Simulation summary

r2SCAN+D3(BJ) run on YRh3C (space group Pm-3m), +1.5% uniaxial strain along [111] (remark: without LO-TO splitting) finished: top zone-centre optical mode = 339 cm⁻¹
vdW-DF2 run on SnGe2SiO8 (space group C2/m) finished: theoretical E_g^dir = 1.671 eV
GGA-PBEsol run on BiSbTe3, sheet finished: valence band maximum below the vacuum level = 5.10 eV
r²SCAN run on ordered AlP0.6As0.4 (space group I-4m2, no. 119), (110)-plane biaxial strain: -2.25% finished: energy relative to the unstrained structure = 9.294 meV/atom, average in-plane stress (tensile positive) = -3.162 GPa
GGA-PBE run on CaMgHf2P4 (space group P4/mmm, no. 123), shear strain of +2.25% between the [110] and [001] directions finished: theoretical E_g = 0.00 eV
GGA-PBEsol run on RuCoNiGe6 (space group C2/m, no. 12) finished: D(E) averaged from about 0.4 eV below to about 0.4 eV above E_F = 0.451 states/eV per atom, relative energy vs. Imm2 ordering = 0.182 meV/atom
PET-OMAD-S (machine-learned potential) run on NaLiSn4As4 (space group P2/m), -0.8% biaxial strain in the (001) plane finished: mean atomic volume = 24.0 Å³/atom
DFT-LDA run on B2NP (space group R3m, no. 160) finished: lowest optical-branch frequency at the BZ center (negative for an imaginary mode) = 293.2 cm⁻¹
GGA-PBEsol run on MnP-type NiSi, -1.5% biaxial (100) strain at constant perpendicular cell length finished: D(E) averaged from about 0.2 eV below to about 0.2 eV above E_F = 0.281 states/eV per atom
LAK run on SrAgSCl (space group P4/nmm, no. 129) finished: effective mass of electrons = 0.36 m0
WC run on Ge2Sb2S5 (space group Cm, no. 8) finished: mean atomic volume = 23.0 Å³/atom
PET-MAD-S 1.6 (machine-learned potential) run on BaSrTiSnO6 (space group F-43m, no. 216), (001)-plane biaxial strain: -4.5% finished: energy relative to the unstrained structure = 66.51 meV/atom, average in-plane stress (tensile positive) = -19.91 GPa
GGA-PBE run on TiSiO4 (space group Cmmm, no. 65), uniaxial strain ε = +1% along [001] finished: lowest optical-branch frequency at the BZ center (negative for an imaginary mode) = 34.17 cm⁻¹
GGA-PBE run on rock-salt SnSb (space group Fm-3m), +1% uniaxial strain along [111] finished: unit-cell parameter a = 6.186 Å, density ρ = 6.749 g/cm3, ⟨d_NN⟩ = 3.093 Å, d_min(Sn–first shell) = 3.093 Å, longest center-to-vertex distance in the Sn coordination polyhedron = 3.093 Å; vs lab value: unstrained SnSb (B1, Fm-3m): density 6.94 g/cm³; unstrained SnSb (NaCl type, Fm-3m): a = 6.14 Å
GGA-PBEsol run on full-Heusler Ni2MnSn finished: mean atomic volume = 13.2 Å³/atom; vs lab value: volume 13.85 Å³/atom (diffraction)
PBE+D3(BJ) run on NbSSe (space group R3m, no. 160) finished: density ρ = 5.720 g/cm3, ⟨d_NN⟩ = 2.507 Å, unit-cell parameter a = 3.362 Å, lattice constant c = 18.14 Å, ⟨d⟩ from the Nb site to its 6 NNs = 2.532 Å
revPBE run on TaNBr (space group Cmmm, no. 65), 6 GPa finished: theoretical E_g = 0.00 eV
GGA-PBE run on KAg2AsO4 (space group I-42m) finished: mean atomic volume = 16.2 Å³/atom; vs lab value: volume 15.42 Å³/atom (293 K, diffraction)
PBE+D4 run on BiGaO3 (space group C2/m) finished: mean atomic volume = 13.6 Å³/atom
AM05 run on Cu6Ir3Pt (space group P-6m2), +2.4% biaxial strain in the (0001) plane finished: D(E) averaged from about 0.2 eV below to about 0.2 eV above E_F = 1.006 states/eV per atom
DFT-LDA run on Zn3SeTe2 (space group P3m1, no. 156) finished: ΔE_f = -0.46 eV/atom
SCAN run on ordered Hf0.5Zr0.5O2 (space group Pc, no. 7) (remark: doubtful: it includes the strain energy of another functional's geometry) finished: ΔE_f = -3.88 eV/atom
GGA-PBE run on CuPt-ordered GaP0.5As0.5, uniaxial strain ε = +2.4% along [0001] finished: mean atomic volume = 22.6 Å³/atom
revPBE run on SnSiSSe3, sheet (remark: doubtful) finished: electron affinity = 5.55 eV